r2SCAN+rVV10 shifted to the HSE06 gap predicts that orthorhombic OsOF3 (Cmcm, orthorhombic) has a refractive index at long wavelengths of 2.71, an electronic permittivity of 7.33, a refractive index at 589 nm of 3.40, a birefringence at long wavelengths of 1.365, a birefringence at 589 nm of 2.558 and an onset of direct absorption at 1 per μm of 2.54 eV.

DFT-r2SCAN predicts that hexagonal RuYLa (P-62m, hexagonal) has a mean Bader basin volume (La) of 24.8 Å³, a mean Bader basin volume (Y) of 17.9 Å³ and a mean Bader basin volume (Ru) of 33.9 Å³.

DFT-r2SCAN predicts that trigonal TcKRbF6 (P-31c, trigonal) has a field gradient Vzz (Rb) of 2.55 ×10²¹ V/m², a field gradient's asymmetry (Rb) of 0.00, a quadrupole coupling size (Rb) of 8.22 MHz, a highest NQR line (Rb) of 4.11 MHz, a field gradient Vzz (K) of 3.25 ×10²¹ V/m² and a field gradient's asymmetry (K) of 0.00.

DFT-r2SCAN gives Cu6Au2Ga (C2/m) a mean Bader charge (Cu) of 0.06 e, a mean Bader charge (Au) of -0.46 e and a mean Bader charge (Ga) of 0.55 e.

DFT-r2SCAN gives orthorhombic Al3Ca2 (Fdd2, orthorhombic) a plasma frequency of 2.82 eV, a rms Fermi velocity of 4.02 ×10⁵ m/s, a resistivity times mean free path of 27.4 ×10⁻¹⁶ Ω m², a lowest plasma frequency of 2.13 eV, a highest plasma frequency of 3.50 eV and a resistivity times mean free path along best axis of 20.0 ×10⁻¹⁶ Ω m².

DFT-r2SCAN predicts that rhombohedral SnPd4MgSc2 (R-3m, rhombohedral) has a wavelength (dip in reflectance) of 540 nm and a reflectance (dip in reflectance) of 33 %.

r2SCAN+rVV10 gives rhombohedral NiS2 (nickel disulfide) (R-3m, rhombohedral) a distance to the next valence band of 0.42 eV.

r2SCAN+rVV10 predicts that hexagonal InTe (indium monotelluride) (P-6m2, hexagonal) has a gap slope with pressure of -7.6 meV/GPa, a calculated gap slope with log volume of 0.16 eV, a calculated least direct gap slope with log volume of 0.16 eV and a hydrostatic bulk modulus of 21.2 GPa. Experimentally, InTe (I4/mcm) has a bulk modulus of 28.7 GPa (high-pressure diffraction).

DFT-r2SCAN gives hexagonal In3Hf5P (P6_3/mcm, hexagonal) an absorption of a small sphere in water (400 to 700 nm) of 16 μm²/μm³ and an absorption of a small sphere in water (700 to 1350 nm) of 5.0 μm²/μm³.

DFT-r2SCAN gives tetragonal Rh5VMg2B2 (P4/mbm, tetragonal) a field gradient Vzz (Mg) of -0.30 ×10²¹ V/m², a field gradient's asymmetry (Mg) of 0.28, a quadrupole coupling size (Mg) of 1.46 MHz, a highest NQR line (Mg) of 0.430 MHz, a field gradient Vzz (V) of -3.50 ×10²¹ V/m² and a field gradient's asymmetry (V) of 0.01.

r2SCAN+rVV10 gives KCaCuCl4 (P21/m) an electron density of states mass of 0.47 m_e, an effective density of conduction states at 300 K of 8e+18 per cm³, a distance to the next conduction band of 0.99 eV, a hole mass of 4.3 m_e, a hole density of states mass of 7.3 m_e and an effective density of valence states at 300 K of 5e+20 per cm³.

DFT-r2SCAN predicts that Ti2CrPd (P4/mmm) has a reflectance (450 nm) of 54 %, a reflectance (550 nm) of 51 %, a reflectance (633 nm) of 54 % and a reflectance (650 nm) of 55 %.

DFT-r2SCAN predicts that triclinic Ga2CuPt (P-1, triclinic) has an interband ε2 (0.5 eV) of 82, an interband ε2 (0.75 eV) of 58, an interband ε2 (1 eV) of 41, an interband ε2 (1.25 eV) of 32, an interband ε2 (1.5 eV) of 24 and an interband ε2 (2 eV) of 17.

DFT-r2SCAN gives tetragonal In4Pd5Hf (P4/mmm, tetragonal) a plasma frequency of 5.24 eV, a rms Fermi velocity of 7.21 ×10⁵ m/s, a resistivity times mean free path of 13.7 ×10⁻¹⁶ Ω m², a lowest plasma frequency of 3.29 eV, a highest plasma frequency of 5.98 eV and a resistivity times mean free path along best axis of 11.0 ×10⁻¹⁶ Ω m².

r2SCAN+rVV10 gives triclinic C8H8N2O2 (P-1, triclinic) a hole mass (at 4° from [1−11]) of 1.9 m_e, a hole mass (at 17° from [110]) of 13 m_e and a hole mass (at 12° from [10−1]) of 15 m_e.

DFT-r2SCAN predicts that cubic Al2Sc6C (Fm-3m, cubic) has a states at the Fermi level per eV per atom of its element (Sc 3d) of 1.13, a states at the Fermi level per eV per atom of its element (Al 3p) of 0.18 and a states at the Fermi level per eV per atom of its element (C 2p) of 0.072.

DFT-r2SCAN predicts that hexagonal SnPt2Sc4 (P6_3/mmc, hexagonal) has a calculated band gap of 0.00 eV.

DFT-r2SCAN predicts that tetragonal PdRh9Mo2 (P4/mmm, tetragonal) has a permittivity at 633 nm (ε1) of -26 and a permittivity at 633 nm (ε2) of 45.

DFT-r2SCAN gives orthorhombic GaIrHf (Pnma, orthorhombic) a quadrupole coupling size (Ga) of 22.2 MHz and a highest NQR line (Ga) of 12.4 MHz.

r2SCAN+rVV10 gives orthorhombic BeRaCl4 (Pnna, orthorhombic) an energy of formation of -2.35 eV/atom.

DFT-r2SCAN gives monoclinic Au5Pd5Mg2 (C2/m, monoclinic) a calculated band gap with spin-orbit coupling of 0.00 eV.

DFT-r2SCAN predicts that Y2Mg2Co (C2/c) has a plasma frequency of 2.19 eV, a rms Fermi velocity of 2.58 ×10⁵ m/s, a resistivity times mean free path of 28.2 ×10⁻¹⁶ Ω m², a lowest plasma frequency of 1.90 eV, a highest plasma frequency of 2.48 eV and a resistivity times mean free path along best axis of 22.2 ×10⁻¹⁶ Ω m².

DFT-r2SCAN gives tetragonal Al2Cu2Pt2TiSc (P-4m2, tetragonal) a bulk modulus of 159 GPa.

DFT-r2SCAN predicts that cubic SnRu2Mg (Fm-3m, cubic) has an energy of formation of -0.12 eV/atom.

DFT-r2SCAN gives Sc4RhCu3 (Pmmm) an interband ε2 (0.5 eV) of 61, an interband ε2 (0.75 eV) of 24, an interband ε2 (1 eV) of 14, an interband ε2 (1.25 eV) of 9.6, an interband ε2 (1.5 eV) of 10 and an interband ε2 (2 eV) of 7.6.

r2SCAN+rVV10 gives orthorhombic Ag4Ba3As4 (Immm, orthorhombic) a mean Bader basin volume (Ba) of 25.5 Å³, a mean Bader basin volume (Ag) of 20.9 Å³ and a mean Bader basin volume (As) of 27.1 Å³.

DFT-r2SCAN gives Ni3Pd2Cu (C2/m) a plasma frequency of 5.44 eV, a rms Fermi velocity of 4.09 ×10⁵ m/s, a resistivity times mean free path of 9.22 ×10⁻¹⁶ Ω m², a lowest plasma frequency of 5.12 eV, a highest plasma frequency of 5.70 eV and a resistivity times mean free path along best axis of 8.21 ×10⁻¹⁶ Ω m².

DFT-r2SCAN gives PtZnAl (Cmcm) a unscreened plasma energy of free electrons of 7.23 eV, a least unscreened plasma energy over polarisations of 6.50 eV, a lowest plasmon of 18.77 eV, a plasmonic quality −ε1/ε2 at 633 nm of 0.55, a sunlight absorbed by an opaque piece of 32 % and a daylight through a 10 nm film of 41 %.

r2SCAN+U predicts that monoclinic ZnMn2(PO4)2·H2O (P2_1/c, monoclinic) has a hole mass (at 9° from c) of 18 m_e and a hole mass (along b) of 38 m_e.

DFT-r2SCAN gives orthorhombic Ga2Rh5Sb (Pbam, orthorhombic) a magnetisation of 0.025 T and a spin polarisation at Fermi level of -5 %.

DFT-r2SCAN gives Sc5Ti3N8 (R-3m) a colour CIELAB (L*) of 49, a colour CIELAB (a*) of -14, a colour CIELAB (b*) of -10 and a colour CIELAB (C*) of 18.

DFT-r2SCAN gives tetragonal CuMgLaGe2 (I-4m2, tetragonal) a states at the Fermi level of 0.46 per eV per atom.